## Ge2SnPbC2 (space group Imm2), 1 + 1 superlattice
MACE-MPA-0 (machine-learned potential) results
ω_max(Γ) of the simulation cell: 492.3 cm^-1

## AsPTe2S4 (space group P1, triclinic), 2 + 2 superlattice
PBEsol results
mean interatomic distance between phosphorus and its 3 nearest neighbouring atoms: 2.143 angstrom

## MgGeSbAs (space group I212121, orthorhombic), 1 + 1 superlattice
PBEsol results
remark: doubtful: the gap is so narrow that the bands may be inverted
m_e*: 0.04 mₑ

## PtCo3 (space group Pm-3m)
r²SCAN-L results
density of states within about 0.4 eV of the Fermi energy: 1.040 states/eV per atom
spin polarization near the Fermi level: -67.31 %
largest atomic spin magnetic moment: 1.792 μ_B

## Nb2CoIrSi2 (space group P-4m2, tetragonal), 1 + 1 superlattice
HSE06 results
Voigt–Reuss–Hill shear modulus: 109.4 GPa
Hill Young's modulus E_H: 281.8 GPa
polycrystalline Poisson's ratio ν (Hill average): 0.288
polycrystalline longitudinal sound velocity: 6.502 km s⁻¹
speed of sound (shear waves, polycrystal): 3.548 km s⁻¹
Debye temperature from elastic constants: 470.4 K

## Sr2AgHgBi2 (space group P3m1, trigonal), 2 + 2 superlattice
PBEsol results
V/N: 30.4 Å^3/atom

## AgCuCdSnSe4 (space group I-4, tetragonal)
r2SCAN results
V/N: 26.2 Å^3/atom

## TaRu2In (space group Fm-3m)
PBEsol results
density of states within about 0.4 eV of the Fermi energy: 0.271 states/eV per atom

## La2MnRh2 (space group Immm, orthorhombic)
PET-OMat-S (machine-learned potential) results
heat of formation: -0.49 eV atom⁻¹

## Ba2OTe (space group P4/nmm, tetragonal)
HSE06 results
heat of formation: -2.37 eV atom⁻¹

## α-WC
LDA results
theoretical E_gap: 0.00 eV
observed: band gap = 0 eV (a metal, no gap)

## InSeH (space group Pm)
r²SCAN+D3(BJ) results
V/N: 24.5 Å^3/atom

## SnSi2Ge2C (space group Pc, monoclinic), 2 + 2 superlattice
r2SCAN results
density: 4.774 g/cm^3
average nearest-neighbour interatomic distance: 2.159 angstrom
a-axis lattice constant: 5.400 angstrom
unit cell dimension b: 7.485 angstrom
lattice parameter c: 12.60 angstrom
cell angle beta (conventional cell): 114.9 deg

## rocksalt MnO (space group Fm-3m, cubic)
rigid-ion Morse (force field) results
remark: not the ground state
V/N: 10.9 Å^3/atom
observed: volume = 10.97 Å³/atom (diffraction)

## Ba2Ga6SiGe (space group Aem2), 2 + 2 superlattice
BEEF-vdW results
remark: doubtful
density of states within about 0.4 eV of the Fermi energy: 0.309 states/eV per atom

## Pd2S (space group P63/mmc)
optPBE-vdW results
density of states within about 0.4 eV of the Fermi energy: 0.587 states/eV per atom

## ordered Ta0.5Nb0.5MoC (space group P3m1, trigonal)
LDA results
remark: doubtful: it includes the strain energy of another functional's geometry
heat of formation: -0.38 eV atom⁻¹

## LaNiSnSi (space group Cmcm, orthorhombic)
HSE06 results
theoretical E_gap: 0.00 eV

## ZnGePSb (space group Cc, monoclinic)
MACE-MPA-0 (machine-learned potential) results
bulk modulus: 61 GPa

## ordered Fe3Al0.5Ga0.5 (space group P4/mmm, tetragonal), 1 + 1 superlattice
PET-OMat-S (machine-learned potential) results
V/N: 11.8 Å^3/atom

## Ta3Ti3WIr5 (space group Cmmm), 2 + 2 superlattice
r2SCAN results
V/N: 15.5 Å^3/atom

## Sr2AlInBi4 (space group P4/mmm), 1 + 1 superlattice
r²SCAN+D4 results
V/N: 30.1 Å^3/atom

## A15 V3Au (space group Pm-3n, cubic)
PBEsol results
theoretical E_gap: 0.00 eV
observed: band gap = 0 eV (A15, a metal, no gap)

## ordered RbIn0.5Ga0.5AsH (space group P3m1, trigonal), 1 + 1 superlattice
PET-OMAD-S (machine-learned potential) results
bulk modulus: 29 GPa